{"compound": "Hf₂Ti₃NbN₆ (hafnium titanium niobium nitride)", "space_group": "C2/m", "method": "DFT (r2SCAN)", "lattice parameter a [angstrom]": 16.06, "lattice parameter b [angstrom]": 3.100, "lattice parameter c [angstrom]": 5.350, "β angle of the conventional unit cell [°]": 109.3}
{"compound": "B1 zirconium(III) nitride", "system": "(110) face, 8.1 Å slab", "method": "AM05", "workfunction [eV]": 2.18, "experimental value": "ZrN (Fm-3m): work function 3.9 eV"}
{"compound": "CsPbICl₂", "space_group": "P4/mmm", "method": "PBE+D3(BJ)", "remark": "doubtful: the cell and its end members may not have kept one structure", "E_mix (ref. CsPbCl₃ and CsPbI₃, both Pm-3m) [meV/atom]": 15.03}
{"compound": "GeSb₂Se₂Te₂", "space_group": "R3m", "method": "rev-vdW-DF2", "lattice parameter a [angstrom]": 4.146, "lattice parameter c [angstrom]": 40.16, "density ρ [g/cm3]": 6.077, "mean nearest-neighbour (NN) spacing [angstrom]": 2.883, "mean interlayer distance [angstrom]": 13.39}
{"compound": "γ′-Fe₃PdN", "method": "PW91", "electronic DOS in a window of about ±0.4 eV centered on the Fermi energy [states/eV per atom]": 0.927, "spin polarization near EF [%]": -52.12, "largest atomic spin magnetic moment [Bohr magnetons]": 2.447}
{"compound": "dicalcium cuprate", "space_group": "Immm", "system": "(010) face, 5.7 Å slab", "method": "DFT-PBEsol", "electronic DOS in a window of about ±0.2 eV centered on the Fermi energy [states/eV per atom]": 0.337}
{"compound": "Sn7GeSi4C4", "space_group": "Cm", "method": "DFT (r2SCAN)", "⟨dNN⟩ for Ge [angstrom]": 2.506, "⟨dNN⟩ for Sn [angstrom]": 2.560}
{"compound": "Ag2CdO4", "space_group": "I41/amd", "system": "neutral H interstitial, 28-atom cell, from the pure elements", "method": "PBEsol+D3(BJ)", "remark": "doubtful: it includes the strain energy of another functional's geometry", "formation enthalpy [eV]": -1.49}
{"compound": "Cd₂SnS₃ (cadmium tin sulfide)", "space_group": "P-3m1", "method": "TPSS", "computed maximum bandgap in the neighbourhood of the Fermi energy [eV]": 0.209, "computed E_LUMO − E_HOMO [eV]": 0.209}
{"compound": "titanium(IV) bromide", "space_group": "P2/c", "method": "vdW-DF-cx", "volume [Å3/atom]": 29.0, "experimental value": "TiBr4 (Pa-3): volume 35.67 Å³/atom (diffraction)"}
{"compound": "Si₂CGe", "space_group": "P3m1", "method": "PW91", "remark": "doubtful: it includes the strain energy of another functional's geometry", "formation enthalpy [eV/atom]": 0.36}
{"compound": "ZnGeHf₂O₆", "space_group": "R3", "method": "DFT (LDA)", "computed energy band gap [eV]": 2.31}
{"compound": "TeSe", "space_group": "C2", "system": "(100) face, 16.7 Å slab", "method": "DFT-PBE", "γ_surf [J/m^2]": 0.40}
{"compound": "Fe-Pt-Ag compound FePt₂Ag", "space_group": "C2/m", "method": "DFT-PBE", "volume [Å3/atom]": 15.4}
{"compound": "NbWS₃Se", "space_group": "P3m1", "system": "neutral tungsten self-interstitial, 24-atom host supercell", "method": "rev-vdW-DF2", "electronic DOS in a window of about ±0.4 eV centered on the Fermi energy [states/eV per atom]": 0.339}
{"compound": "SiGeO₄", "space_group": "Cmmm", "system": "(100) face, 12.3 Å slab", "method": "PBE0@PBE", "CBM depth below vacuum [eV]": 4.78}
{"compound": "CsKRb₂I₂Br₂", "space_group": "I-4m2", "method": "DFT-PBE", "mean high-frequency relative permittivity": 2.587, "directionally averaged long-wavelength refractive index": 1.608, "birefringence (ne − no)": -0.006}
{"compound": "rutile germanium(IV) oxide", "system": "(001) face, 5.8 Å slab", "method": "DFT (LDA)", "remark": "doubtful: it includes the strain energy of another functional's geometry", "γ_surf [J/m^2]": 1.67}
{"compound": "calcium chromate(VI)", "space_group": "I4₁/amd", "system": "(110) face, 5.2 Å slab", "method": "DFT-PBE", "remark": "doubtful", "mean nearest-neighbour (NN) spacing [angstrom]": 1.768, "slab thickness between the outermost nuclei [angstrom]": 4.602, "minimum atomic pair distance r_min [angstrom]": 1.638}
{"compound": "Ge3C", "space_group": "R3m", "system": "Sb substituting for Ge (next to 3 C), 1 in 21", "method": "PET-MAD-S 1.6 (machine-learned potential)", "energy of substitution [eV]": 0.82}
{"compound": "Rb₂CdICl₃", "space_group": "Immm", "method": "PBE+D3(BJ)", "formation enthalpy [eV/atom]": -1.58}
{"compound": "Co₂I₃Cl", "system": "atomically thin sheet", "method": "DFT-PBE", "magnetic moment [μB per atom]": 0.98}
{"compound": "IrPtGe₂ (iridium platinum germanide)", "space_group": "Pmn2₁", "system": "(100) face, 5.5 Å slab", "method": "rev-vdW-DF2", "computed energy band gap [eV]": 0.00}
{"compound": "Na₆CuAgO₄ (sodium copper silver oxide)", "space_group": "R-3", "method": "PBEsol+U", "volume [Å3/atom]": 15.2}
{"compound": "Ta2WNb3C3N3", "space_group": "P31m", "method": "DFT-PBEsol", "electronic DOS in a window of about ±0.4 eV centered on the Fermi energy [states/eV per atom]": 0.355}
{"compound": "Y₂Sc₃N₅ (yttrium scandium nitride)", "space_group": "Immm", "method": "DFT-PBE", "lattice parameter a [angstrom]": 3.307, "lattice parameter b [angstrom]": 4.698, "lattice parameter c [angstrom]": 16.57}
{"compound": "Ga2AlPAs2", "space_group": "Imm2", "system": "(010) surface, 5.9 Å film", "method": "DFT (r2SCAN)", "computed direct gap Eg,dir [eV]": 0.915}
{"compound": "Si3Ge5", "space_group": "P-43m", "method": "DFT-PBEsol", "remark": "doubtful: it includes the strain energy of another functional's geometry", "enthalpy of mixing ΔH_mix with respect to pure Fd-3m germanium and Fd-3m silicon [meV/atom]": 14.61}
{"compound": "Sn₂GeSe₆", "space_group": "C2/m", "system": "atomically thin sheet, 2-layer slab", "method": "PBE+D3", "computed energy band gap [eV]": 0.26}
{"compound": "Nb-W-Mo compound NbWMo", "space_group": "Fmm2", "system": "(010) face, 11.3 Å slab", "method": "DFT-PBE", "remark": "doubtful: it includes the strain energy of another functional's geometry", "γ_surf [J/m^2]": 2.83}
{"compound": "Sr-Hg compound SrHg", "space_group": "Pm-3m", "system": "(110) face, 14.2 Å slab", "method": "DFT-PBEsol", "remark": "doubtful", "electronic DOS in a window of about ±0.2 eV centered on the Fermi energy [states/eV per atom]": 0.714}
{"compound": "shandite-type Pd₃Pb₂S₂", "system": "neutral lead monovacancy (8-fold site), 28-atom supercell, elemental reference states", "method": "DFT-PBEsol", "formation enthalpy [eV]": 1.86}